crystal; symmetry; case; experimental value; method; remark; result
perovskite calcium stannate; -; -; shear modulus 88 GPa (powder, ultrasonic interferometry); DFT-r2SCAN; -; "shear modulus 89 GPa; Young's modulus 227 GPa"
Sr2MgP2; Cmc21; -; -; r2SCAN+rVV10; -; calculated band gap 1.6 eV
La2(CN2)3; C2/c; -; -; DFT-r2SCAN; -; calculated least direct gap 3.32 eV
MgO; F-43m; no spin; MgO (Fm-3m): density 3.58 g/cm³ (Irtran 5), cohesive energy 239 kcal/mol, or 5.18 eV per atom; DFT-r2SCAN; -; "density 2.82 g/cm³; cohesive energy 5.10 eV/atom"
Sn₃Ag₅Ba₂; P4mm; -; -; r2SCAN+rVV10; -; volume 26 Å³ per atom
Fe₆SiB₂(100); Immm; -; -; DFT-r2SCAN; -; surface energy 2.4 J/m²
L21 AlVCo₂(110); -; -; -; DFT-r2SCAN; on (110), with the saddle 0.34 eV below the gas; barrier to splitting gaseous NH3 in r2SCAN 0.00 eV
Cu₂Rh; P-3m1; -; -; r2SCAN+rVV10; the magnetic order is undecided; magnetic moment 0.0 μB per atom